Compound & Space group & System & Method & Remark & E_form [eV per atom] & measured \\
\hline
Ru2P & Fm-3m & - & DFT (r2SCAN) & - & -0.36 & - \\
Hf2 S4 Te2 Zr1 & C2/m & two-dimensional (2D) nanosheet, thickness 1 layer & MACE-MPA-0 (machine-learned potential) & doubtful: it includes the strain energy of another functional's geometry & -1.32 & - \\
GdNi5 & P6/mmm & - & DFT (PBEsol) & - & -0.31 & formation enthalpy = -165 kJ/mol (powder, direct synthesis calorimetry) \\
tetragonal perovskite SrRuO3 & I4/mcm & - & DFT (PBE) & - & -1.80 & - \\
Br1 Cd1 Cl1 Hg1 P2 Zn2 & Cm & - & DFT (LDA) & doubtful: it includes the strain energy of another functional's geometry & -0.44 & - \\
Cs2ZnS2O6 & R-3m & - & PW91 & - & -1.58 & - \\
Ir1 Ru1 & P-6m2 & - & DFT (LDA) & doubtful: it includes the strain energy of another functional's geometry & -0.03 & - \\
Cl1 H4 Rb5 & I4/mmm & - & PBE+D3(BJ) & doubtful: it includes the strain energy of another functional's geometry & -0.53 & - \\
2H-SiGe & - & - & PET-OMAD-S (machine-learned potential) & - & 0.01 & - \\
luzonite AlGa3As4 & - & - & DFT (r2SCAN) & doubtful: it includes the strain energy of another functional's geometry & -0.50 & - \\
Ba2 O6 Sn1 Ta1 & Fm-3m & - & DFT (PBEsol) & - & -2.63 & - \\
In4B2P3As3 & Cm & - & WC & doubtful: it includes the strain energy of another functional's geometry & -0.02 & - \\
Pt1 Si2 Zr1 & Pmma & - & DFT (PBE) & doubtful: it includes the strain energy of another functional's geometry & -0.65 & - \\
MgZn4Te5 & R3m & - & DFT (PBE) & - & -0.54 & - \\
Pb3 S2 Se1 & P-3m1 & - & SevenNet-0 (machine-learned potential) & - & -0.55 & - \\
Al3 As3 In3 P2 Sb1 & P31m & - & DFT (PBE) & doubtful: it includes the strain energy of another functional's geometry & -0.31 & - \\
MoGeSi & Cmmm & - & RPBE & doubtful: it includes the strain energy of another functional's geometry & -0.25 & - \\
Al4 Ga1 P5 & I-4 & - & DFT (PBE) & doubtful: it includes the strain energy of another functional's geometry & -0.59 & - \\
Ge1 Mg4 O8 Zr1 & I-4 & - & DFT (LDA) & doubtful: it includes the strain energy of another functional's geometry & -2.84 & - \\
MgCu2 Laves phase & - & - & PET-OMat-S (machine-learned potential) & - & -0.14 & formation enthalpy = -33.55 kJ/mol, or -0.1159 eV/atom (298 K) \\
orthorhombic MgSiN2 & Pna2_1 & - & TPSS & doubtful: it includes the strain energy of another functional's geometry & -1.26 & - \\
Al2B4PN5 & C222 & - & RPBE & doubtful: it includes the strain energy of another functional's geometry & -0.74 & - \\
Lu2 Nb1 O8 Ta1 & P2 & - & DFT (PBE) & - & -3.19 & - \\
Mo1 Se1 Te1 & P3m1 & two-dimensional (2D) nanosheet, thickness 1 layer & SCAN & doubtful: it includes the strain energy of another functional's geometry & -0.43 & - \\